Computed values

* vanadium oxide V2O5 (P21/c): HSE06+D3(BJ) calculated band gap 3.61 eV; vs expt.: V2O5 (orthorhombic Pmmn): optical gap = 2.08 eV (powder, 300 K, UV-vis diffuse reflectance)
* tantalum tungsten sulfide Ta2W3S10 (Cm), 2D slab, 1-layer: rVV10 calculated band gap 0.00 eV
* intermetallic Sc2FeCo3 (P63/mmc), (10-10) face, thickness t = 12.6 Å: DFT (r2SCAN) calculated band gap 0.00 eV
* cesium potassium zinc arsenide CsKZn2As2 (P-3m1), (11-20) face, thickness t = 4.2 Å: HSE12 calculated band gap 2.05 eV